Simulation summary

Formula; Symmetry; Case; Method; Remark; Result; measured
4Hc-TaSe2; P63mc; -; r²SCAN+rVV10; -; density of states within about 0.4 eV of the Fermi level 0.633 states/eV per atom; -
Hf-Fe-Ir compound Hf2FeIr; Fm-3m, cubic; point defect Ti_{Hf}, substituted fraction x = 1/16; PBEsol; -; "density of states within about 0.4 eV of the Fermi level 0.582 states/eV per atom; spin polarisation near the Fermi level 38.00 %; net spin moment of the cell 7.329 μB; largest spin moment on one atom 1.288 μB"; -
strontium palladium telluride (SrPdTe); P-6m2, hexagonal; point defect v_{Te}⁰ (site 2 of 2), 36-atom simulation cell, with respect to the elemental phases; PBEsol; -; formation energy 3.44 eV; -
Cd5ZnS4Se2; P3m1, trigonal; point defect v_{S}⁰ (site 4 of 4), 36-atom simulation cell, with respect to the elemental phases; BLYP; doubtful: it includes the strain energy of another functional's geometry; formation energy 1.90 eV; -
La2MnGaO6; R-3; -; PBEsol+U; -; "density of states within about 0.4 eV of the Fermi level 0.164 states/eV per atom; spin polarisation near the Fermi level 100 %; largest spin moment on one atom 3.951 μB"; -
1T-HfS2; P-3m1; -; DSH; -; "theoretical widest gap near the Fermi level 2.120 eV; theoretical gap between filled and empty levels 2.120 eV"; band gap = 2.0 eV (1T layered)
Ru-Pt-Al compound RuPtAl4; R-3m, rhombohedral; point defect Hg_{Al} (4-fold site), substituted fraction x = 1/16; HSE03; -; density of states within about 0.4 eV of the Fermi level 0.386 states/eV per atom; -
PbSnSTe(010) slab; Cm, monoclinic; film thickness 6.4 Å; r²SCAN+rVV10; -; ionization potential 4.57 eV; -
LaFeSi2; Cmcm; (100) surface, 8.2 Å film; HSE06; -; work function 3.48 eV; -
Mo-Pt compound MoPt2; Immm, orthorhombic; (100) surface, film thickness 9.6 Å; HSEsol+SOC; -; density of states within about 0.2 eV of the Fermi level 0.411 states/eV per atom; -
NbVO5; P21/m; -; r²SCAN+D3(BJ); doubtful; hole mass (harmonic mean over directions) 2.224 m_e; -
palladium mercury selenide (Pd5HgSe); P4/mmm, tetragonal; point defect I_{Se}, substituted fraction x = 1/4; r²SCAN+SOC; -; density of states within about 0.4 eV of the Fermi level 0.381 states/eV per atom; -